First-principles data

According to RPBE, the Ir-Co compound IrCo2 (P-3m1) (remark: not the ground state) has a magnetic moment per atom of 1.14 Bohr magnetons per atom. At the PBE level, HfS2 (hafnium sulfide) (I4_1/amd) shows a min. optical phonon freq. at Γ (imag. as negative) of 39.82 cm^-1. At the PET-OMAD-S (machine-learned potential) level, β-LiAl (Fd-3m) shows a volume per atom of 15.8 Å^3/atom. In the lab, unstrained InSe (gamma (layered), R3m) shows a highest zone-centre phonon of 227 cm⁻¹ (Raman). According to PBE+D3(BJ), monoclinic InSe (+2.25% biaxial strain in the (010) plane, other dimensions held) (remark: without LO-TO splitting) has a highest Γ-point phonon frequency of 198 cm^-1. According to MACE-MPA-0 (machine-learned potential), the Nb-W compound NbW (Cmme) has a volume per atom of 17.1 Å^3/atom. According to r2SCAN+rVV10, Pb3ZrSn2O9 (lead zirconium tin oxide) (P-3m1) (remark: doubtful) has a hole effective mass (harmonic mean over directions) of 0.606 mₑ. At the LDA level, MgBeO2 (P3m1) (+1.5% uniaxial strain along [1-100], other dimensions held) shows a strain energy of 1.417 meV/atom and a uniaxial normal stress (compression negative) of 3.238 GPa. At the PBEsol level, ZrVMoSi6 (zirconium vanadium molybdenum silicide) (P2) (+1.6% biaxial strain in the (001) plane) shows a lattice parameter a of 4.774 angstrom, a cell parameter along the b axis of 6.602 angstrom, a lattice parameter c of 4.709 angstrom, a density of 5.238 g/cc, an avg. NN distance rNN of 2.550 angstrom and a minimum first-shell distance around Mo of 2.558 angstrom. According to PBE+D3(BJ), B4NPAs2 (Pmm2) (at 4.5 GPa) has a cell parameter along the b axis of 6.191 angstrom, a density of 3.788 g/cc, an avg. NN distance rNN of 1.716 angstrom and a ΔV/V0 of -11.54 %. At the SevenNet-l3i5 (machine-learned potential) level, Pb3ZrTi2O9 (lead zirconium titanium oxide) (P-3m1) (remark: without LO-TO splitting) shows a highest Γ-point phonon frequency of 801 cm^-1. At the r2SCAN level, ordered Ga0.5Al0.5P (P3m1) shows a volume per atom of 20.4 Å^3/atom. At the WC level, the Co-Ni-In compound CoNiIn2 (P4/mmm) (+1% biaxial strain in the (100) plane) shows a near-Fermi-level density of states (DOS, window half-width ≈ 0.2 eV) of 0.567 states/eV per atom, a mean Fermi velocity ⟨vF⟩ of 4.582 10⁵ m/s, a spin polarization near the Fermi level of -0.36 % and a max. atomic spin moment ms of 0.529 μB. At the PBE level, NbZr2Mo3N6 (P3m1) shows a ΔEf of -0.74 eV per atom. At the PBE level, BN (F-43m) (+2% biaxial strain in the (001) plane) shows a strain energy of 12.27 meV/atom and a mean biaxial stress (tension positive) of 16.33 GPa. According to PBEsol, ordered Ba0.5Sr0.5ZrO3 (Pmm2) (-1% uniaxial strain along [100]) has a strain energy of 1.354 meV/atom and a uniaxial normal stress (compression negative) of -2.773 GPa. According to PBEsol, TaW2Mo2C5 (tantalum tungsten molybdenum carbide) (P-6m2) (P-6m2 order with 7% unlike pairs) has a ΔEf of -0.24 eV per atom. At the PBE level, RuTiS4 (ruthenium titanium sulfide) (Cmmm) shows a volume per atom of 18.7 Å^3/atom. According to r2SCAN, a sheet of ZrTiS2Se2 has an E_vac − E_CBM of 5.52 eV. At the PBE+U level, Mn2Au5O6 (manganese gold oxide) (P-31m) shows a max. atomic spin moment ms of 4.110 μB. When Cu (Fm-3m) is measured, the volume is 11.49 Å³/atom (180 K, diffraction). At the EAM (force field) level, hcp Cu (P63/mmc) shows a volume per atom of 12.0 Å^3/atom. At the PBE+D3 level, Al2NP (P3m1) shows a min. optical phonon freq. at Γ (imag. as negative) of 147.8 cm^-1. According to LDA, Na2MgMn3O8 (sodium magnesium manganese oxide) (R-3m) (remark: doubtful) has a hole effective mass (harmonic mean over directions) of 8.772 mₑ. At the r2SCAN level, InAlO3 (indium aluminum oxide) (Cm) shows a calculated band gap Eg of 2.39 eV. At the r2SCAN+rVV10 level, VNbO4 (vanadium niobium oxide) (Pmma) (spins alternating (010) planes) shows a max. atomic spin moment ms of 1.324 μB.